DFT-PBEsol gives cotunnite-type H<sub>2</sub>Sr in Pnma, no. 62 a density of 3.471 g/cm³, a mean nearest-neighbour distance of 2.449 Å, a lattice parameter a of 6.248 Å, a lattice parameter b of 3.812 Å, a c of 7.201 Å and a ⟨d⟩ from the Sr site to its 9 NNs of 2.558 Å. Experimentally, H2Sr (Pnma) has a density of 3.26 g/cm³ (orthorhombic) and a = 6.382, b = 3.874, c = 7.322 Å (powder X-ray diffraction, on the paper's own axes).
r2SCAN+D4 gives Cl<sub>16</sub>Ga<sub>4</sub>Hg<sub>11</sub>P<sub>4</sub> in C2/m, no. 12 (-1% uniaxial strain along [001]) (remark: doubtful) a hole effective mass (harmonic mean over directions) of 7.688 mₑ.